DFT results

PBEsol predicts that ordered LaCu4Al0.5In0.5 in Immm has a volume of 16 Å^3/atom.
HSE06 gives Ag2Cu2TeO6 in C2/m (remark: not the ground state) a volume of 14 Å^3/atom.
CHGNet 0.3.0 (machine-learned potential) gives MnSb2 in Pa-3 a volume of 22 Å^3/atom.
HSE06 predicts that AgBi2O3F in P21/m has a volume of 17 Å^3/atom.
PET-OMat-S (machine-learned potential) predicts that USeTe in Pnma has a volume of 26 Å^3/atom.
PET-OMat-S (machine-learned potential) gives Mg4BC in P3m1 a volume of 15 Å^3/atom.
PBEsol predicts that La8Sb2SeS5 in Fmmm has a volume of 27 Å^3/atom.
r2SCAN gives Ba4Sr8Mg3In in I4mm a volume of 49 Å^3/atom.
PET-OMat-S (machine-learned potential) predicts that EuF3 in Pnma has a volume of 14 Å^3/atom. In experiments on it, the volume is 12.74 Å³/atom (diffraction).
r2SCAN+D4 gives KBiSeTe in R3m a volume of 33 Å^3/atom.
PET-OMat-S (machine-learned potential) predicts that Ta6OsRu in P4/mmm has a volume of 17 Å^3/atom.
PBEsol gives Mg2Sn3O8 in C2/m a volume of 13 Å^3/atom.
PBEsol gives La2PtPd2 in Immm a volume of 22 Å^3/atom.
PBEsol predicts that CdHg6SeTe6 in Imm2 has a volume of 34 Å^3/atom.
PBEsol gives Cr3CoB2 in Fmm2 a volume of 9 Å^3/atom.
MS0 gives TlGaSe2 in I4/mcm a volume of 27 Å^3/atom. As measured, it has a volume of 26.01 Å³/atom (diffraction).